Simulation summary

Crystal	Space group	Case	Theory	Result	experimental value
Rb$_3$GdO$_3$	Cmcm, orthorhombic	-	r2SCAN meta-GGA	largest atomic moment 6.78 μB; magnetisation 0.00 T; lead of parallel spins over the best other order -2 meV per magnetic atom	-
K$_6$Ni$_5$Mn$_6$O$_{23}$	P1, triclinic	-	HSE06 hybrid DFT	band gap by HSE06 1.37 eV	-
RbFeScF$_6$	I$\bar{4}$m2, tetragonal	-	r2SCAN meta-GGA	volume 15.4 Å³/atom	-
CsHg4Cl5	C2/m	-	r²SCAN+rVV10	formation energy -1.04 eV/atom	-
Cu$_2$CoO$_3$	Pmmn, orthorhombic	-	PBE+U	largest atomic moment 2.52 μB; magnetisation 0.00 T; lead of parallel spins over the best other order -73 meV per magnetic atom	-
KInSn$_2$	C222$_1$, orthorhombic	-	r2SCAN meta-GGA	density 5.03 g/cm³; energy above competing phases 12 meV/atom; cohesive energy 2.71 eV/atom	-
KSiBO$_4$	Cm, monoclinic	-	DD-r²SCANH	excess of the least direct gap over the band gap by DD-r2SCANH 0.06 eV	-
LaTiOsO$_6$	P2/m, monoclinic	-	r2SCAN meta-GGA	magnetic moment 0.00 μB/atom	-
BaGdThAs$_3$	P3m1, trigonal	compare: mixture	RPBE	volume in RPBE 30.75 Å³ per atom; formation energy in RPBE -1.324 eV per atom; largest moment on an atom in RPBE 6.93 μB	-
KBa2CoO5	I4/mcm	-	r²SCAN+U	largest atomic moment 2.80 μB; magnetisation 0.38 T; size of the spin polarisation at Fermi level 54 %; lead of parallel spins over the best other order 64 meV per magnetic atom	-
Cs$_2$LiLaI$_6$	Fm$\bar{3}$m, cubic	-	GGA-PBE	volume 46.8 Å³/atom	-
V$_2$BeP	P2$_1$/m, monoclinic	-	r2SCAN meta-GGA	shear modulus 140 GPa; Young's modulus 342 GPa	-
Na$_2$MnP$_2$	Ibam, orthorhombic	-	r2SCAN meta-GGA	largest atomic moment 2.17 μB; magnetisation 0.00 T; size of the spin polarisation at Fermi level 0.0 %; lead of parallel spins over the best other order -48 meV per magnetic atom	-
PaUO$_4$Cl$_2$	P2$_1$/m, monoclinic	-	r²SCAN+rVV10	shear modulus 33 GPa; Young's modulus 83 GPa	-
half-Heusler NbCoSb	F$\bar{4}$3m, cubic	-	r2SCAN meta-GGA	magnetic moment 0.33 μB/atom	-
scheelite-type silver(I) perrhenate	-	-	r2SCAN meta-GGA	volume 13.9 Å³/atom	volume = 14.18 Å³/atom (297 K, diffraction)